Computed values

MnGa2BiO8 (Cmmm), using the MnGa2SbO8 cell parameters | DFT-PBEsol | calculated electronic band gap: 0.0 eV
Zr8C4S (P-4m2) | DFT-PBEsol | calculated electronic band gap: 0.0 eV
C2H6Cu (P21/c) | mTASK | calculated electronic band gap: 0.0 eV
Fr9Bi2Sb (Immm), -2.25% equibiaxial strain in (010), other strain components zero | HISS+SOC (remark: doubtful: the gap is so narrow that the bands may be crossed or inverted) | calculated electronic band gap: 0.1 eV
AgCu2AsSO3 (Cm) | DFT-HSE06 | calculated electronic band gap: 1.2 eV
CoCu3Al (I4mm) | SCAN+rVV10 | calculated electronic band gap: 0.0 eV
AgAlS2 (P3m1) | DFT-HSE06 | calculated electronic band gap: 2.9 eV; vs experiment: AgAlS2 (I-42d): band gap 3.13 eV (single crystal, room-temperature gap)
UCo2Ge2 (I4/mmm), ε_biax = +0.8% in the (001) plane | DFT (LDA) (remark: doubtful: the cell isn't fully relaxed) | calculated electronic band gap: 0.0 eV; vs experiment: unstrained UCo2Ge2 (LT, ThCr2Si2 type, I4/mmm): band gap 0 eV (a metal, no gap)
gamma′-tetracobalt nitride, P = 16 GPa | DFT (LDA) | calculated electronic band gap: 0.0 eV
lithium hexafluorostannate (P321), ε_biax = +2% in the (10-10) plane | DFT-HSE06 (remark: doubtful: this method may have relaxed the cell to another structure than the given one) | calculated electronic band gap: 7.9 eV
Rh4Ir2In2BC (I4/mmm), on the lattice of Rh4Ni2In2BC | WC | calculated electronic band gap: 0.0 eV
RbCrVCl6 (P-31c), +1.5% equibiaxial strain in (0001), other strain components zero | r2SCANh | calculated electronic band gap: 1.6 eV